DFT results

Crystal  Space group  observed  Functional  Calculated band gap [eV]
Hg3Re2O8  P-1  -  hybrid DFT (HSE06)  2.5
thallium bismuth diselenide  R-3m, no. 166  -  hybrid DFT (HSE06)  0.5
cobalt sulfoantimonide  Pca21, no. 29  CoSbS (Pbca): optical gap 0.62 eV (roughly, below 200 K, by extrapolating the optical absorption edge, on a single crystal)  hybrid DFT (HSE06)  1.3
potassium hexafluorobismuthate(V)  I4/m, no. 87  -  PBE0  6.7
Hg1 S2 Se1  C2, no. 5  -  hybrid DFT (HSE06)  1.7
BiSiTe3  R-3  band gap 0.25 eV (infrared absorption edge)  hybrid DFT (HSE06)  1.2
Ca1 Cr1 F4  P4/mcc, no. 124  -  r2SCAN+U  3.2
I1 Mn1 Na1 O6  R-3, no. 148  -  DFT (r2SCAN)  2.5
niobium(IV) oxychloride  C2, no. 5  -  hybrid DFT (HSE06)  1.9
Ge4 Mg1 Na2 Sn1  I-42d, no. 122  -  hybrid DFT (HSE06)  0.8
Cs2H2S3O11  C2  -  hybrid DFT (HSE06)  7.3
sodium hydroselenide  Ama2, no. 40  -  hybrid DFT (HSE06)  3.7